Calculated properties

Compound  Case  Theory  Theoretical smallest valence-to-conduction band gap at the same k-point [eV]  measured
willemite-II Si3N4  +1% axial strain in the [111] direction  LDA  4.101  unstrained Si3N4 (Fd-3m): band gap 5.05 eV